aluminum phosphate (AlPO4) in #4; PBE; lattice parameter along the a axis 5.082 Å; lattice parameter b 8.498 Å; c 5.162 Å; density 2.087 g/cc; average nearest-neighbor distance 1.579 Å; lattice parameter β (conventional cell) 119.5 degrees; vs measured: AlPO4 (trigonal, P3121): density = 2.556 g/cm³ (single crystal, 298 K)
Zn2PI, neutral I vacancy in a sheet, 36-atom cell, from the pure elements; PBE+D3 (remark: doubtful: it includes the strain energy of another functional's geometry); defect formation enthalpy ΔH_f 2.6 eV
Ga6Na3K in #107; LDA; atomic volume 23 Å³ per atom
rock-salt hafnium carbide, (1 1 0) surface plane, film thickness 8.1 Å; PBE; mean density of states in a window of roughly ±0.2 eV centred on E_F 0.403 states/eV per atom
hcp ruthenium in #194, (0001) surface plane, film thickness 8.6 Å; PBEsol; mean density of states in a window of roughly ±0.2 eV centred on E_F 1.251 states/eV per atom
Cs3RbCl4 in Pm-3m; PBEsol; density 3.265 g/cc; average nearest-neighbor distance 3.414 Å; lattice parameter along the a axis 6.828 Å; mean nearest-neighbour (NN) distance of cesium for a coordination number of 6 3.414 Å; mean nearest-neighbour (NN) distance of rubidium for a coordination number of 6 3.414 Å
W2Ti in #12, (0 0 1) surface plane, film thickness 9.0 Å; r²SCAN+SOC (remark: doubtful: it includes the strain energy of another functional's geometry); E_surf 3.0 J m-2
AlGa2As3 in #156, (11-20) surface plane, film thickness 6.1 Å; HSE06@PBE; CBM depth below vacuum 4.6 eV
hcp cobalt in #194, (0001) surface plane, film thickness 13.9 Å; PBEsol; work function φ 5.1 eV; vs measured: work function = 5.1 eV (hcp, (0001) face, 300 K, photoemission)
Bi2AlIn in #115, Ga substitutional on Al (Ga_Al), substitution level 1/8; SevenNet-l3i5+D3(BJ) (machine-learned potential); substitution energy -0.2 eV
CuY, (110) thin film, about 7 Å thick, with scandium in place of the outermost yttrium; PBE; average nearest-neighbor distance 2.829 Å; thickness d from the bottommost to the topmost atom 4.466 Å; substituent–host nearest-neighbor distance in the film 2.831 Å
CdZnSeTe in R3m, (11-20) surface, 4.3 Å film; r2SCAN; average nearest-neighbor distance 2.485 Å; z_max − z_min of the slab's atomic positions 2.635 Å; shortest interatomic distance 2.393 Å